{"formula": "half-Heusler GaLiSi", "xc": "PBEsol+D3", "atomic volume [Å³ per atom]": 16.5, "experiment": "volume = 18.83 Å³/atom (diffraction)"}
{"formula": "Al3CuPt", "sg": "P3m1, No. 156", "xc": "r2SCAN", "near-Fermi-level density of states (DOS, window half-width ≈ 0.2 eV) [states/eV per atom]": 0.186, "shear modulus (VRH average) [GPa]": 80.27, "VRH Young's modulus [GPa]": 201.6, "C11 [GPa]": 229.6, "C12 [GPa]": 90.09, "C13 [GPa]": 71.95}
{"formula": "AsIn2Sb", "sg": "P-4m2, No. 115", "xc": "PET-OMAD-S (machine-learned potential)", "transverse sound velocity vt of the polycrystalline aggregate [km/s]": 1.955, "ΘD (elastic) [K]": 206.0}
{"formula": "hcp Re", "case": "under 8 GPa pressure", "xc": "PET-OMAD-S (machine-learned potential)", "remark": "without LO-TO splitting", "highest Γ-point phonon frequency [cm^-1]": 162}